Computed values

formula  symmetry  case  method  remark  result  measured
AgCu2W  P4/mmm, tetragonal  -  vdW-DF3-opt1  -  D(E) averaged from about 0.2 eV below to about 0.2 eV above E_F 0.557 states/eV per atom; mean carrier speed at the Fermi energy 4.866 10⁵ m/s  -
Mo2TiCN2  Cm, monoclinic  -  PBEsol  -  bulk resistivity at room temperature 22.7 micro-ohm cm  -
Mg2Cd3S3Te2  R3m  +1.6% uniaxial strain along [11-20]  r2SCAN+D4  -  calculated direct gap E_g,dir 0.598 eV  -
hexagonal-diamond germanium  P63/mmc, hexagonal  biaxially strained by +2.4% in the (0001) plane  HSE06  -  calculated band gap 0.00 eV  -
SnSiGe3O9  C2, monoclinic  -  HSE06  doubtful: the cell and its end members may not have kept one structure  E_mix (ref. SnGe4O9 and SnSi4O9, both C2) 27.41 meV atom⁻¹  -
GaIn3P3Sb  Pm, monoclinic  -  PET-MAD-S 1.6 (machine-learned potential)  -  θ_D^el 270.9 K  -
CuCoRuTi3  P4mm, tetragonal  -  MS0  -  atomic volume 13.8 A^3/atom  -
InAl2Y6Li3  Immm, orthorhombic  -  r2SCAN  -  D(E) averaged from about 0.4 eV below to about 0.4 eV above E_F 0.686 states/eV per atom  -
Al2GaN3  Imm2, orthorhombic  biaxially strained by +1% in the (001) plane  PBEsol  -  strain energy per atom 1.675 meV atom⁻¹; average in-plane stress (σ_xx + σ_yy)/2 (tensile > 0) 2.572 GPa  -
VPt2Ni2  C2/m  -  PBEsol  -  softest optical mode frequency at q = 0 (negative if unstable) 134.3 cm⁻¹  -
Al2Se5  I4/m, tetragonal  uniaxially strained by +2% along [100]  AM05  -  atomic volume 25.0 A^3/atom  -
zirconium disulphide  Fd-3m, cubic  -  HSE06  -  E_f -1.74 eV atom⁻¹  ZrS2 (P-3m1): formation enthalpy -576.9 kJ/mol (at 298 K)
Zn2CdSeTe2  P3m1, trigonal  -  PBEsol+U  -  atomic volume 27.8 A^3/atom  -
Hf3Si4C7  R3m, rhombohedral  at the lattice parameters of Ti3Si4C7  HSE06  -  calculated direct gap E_g,dir 1.550 eV  -
3R-molybdenum(IV) sulfide  R3m, rhombohedral  uniaxially strained by +1% along [1-100]  r2SCAN+D3(BJ)  without LO-TO splitting  highest-frequency Γ mode without LO–TO splitting 469 cm⁻¹  unstrained MoS2 (P63/mmc): highest zone-centre phonon 470 cm⁻¹ (300 K, infrared reflectivity)
GaAuO2  P63/mmc, hexagonal  -  HSE06  -  atomic volume 12.0 A^3/atom  -
Ti2SnN  R-3m  -  PBEsol  -  K_0 145 GPa  -
SnSi3  Pmmn, orthorhombic  biaxially strained by -1.5% in the (010) plane  PBEsol  -  strain energy per atom 5.474 meV atom⁻¹; average in-plane stress (σ_xx + σ_yy)/2 (tensile > 0) -2.463 GPa  -
AlB4P5  R3m, rhombohedral  -  AM05  -  D(E) averaged from about 0.2 eV below to about 0.2 eV above E_F 0.090 states/eV per atom  -
In2PSb  Cm  -  PBEsol  -  atomic volume 29.7 A^3/atom  -
Pt7Co  I4/mmm, tetragonal  -  HSE06  -  D(E) averaged from about 0.2 eV below to about 0.2 eV above E_F 0.665 states/eV per atom; electron spin polarization in an energy window around E_F -2.08 %; largest local spin magnetic moment μ_spin 2.540 Bohr magnetons  -
PbMg2I6  C2/m, monoclinic  -  r2SCAN+rVV10  -  softest optical mode frequency at q = 0 (negative if unstable) 26.97 cm⁻¹  -
In2NiAgAu2  P-4m2, tetragonal  -  HSE06  -  D(E) averaged from about 0.2 eV below to about 0.2 eV above E_F 0.365 states/eV per atom  -
CuMoZrHf  F-43m, cubic  at the lattice parameters of HfZrMoIr  PBEsol  -  D(E) averaged from about 0.2 eV below to about 0.2 eV above E_F 0.706 states/eV per atom; mean carrier speed at the Fermi energy 4.235 10⁵ m/s; unscreened plasma energy averaged over polarisation directions 4.815 eV; bulk resistivity × MFP, directional mean 10.12 10⁻¹⁶ Ω m²  -